## CuCo2S4 [Fd-3m], at 1.5 GPa
HSE06 hybrid DFT results
calculated VBM–CBM gap: 0.0 eV
lab value: CuCo2S4 (Fd-3m) at ambient pressure: band gap 0 eV (a metal, no gap)

## tetragonal In5P3As2 [I-4m2, tetragonal]
GGA-PBEsol results
bulk elastic modulus: 62 GPa

## tetragonal Mg3SSe2 [I-4m2, tetragonal]
optB88-vdW results
me*: 0.21 m_0

## tetragonal In2PAs [P-4m2, tetragonal]
GGA-PBE results
average volume per atom: 28 Å^3/atom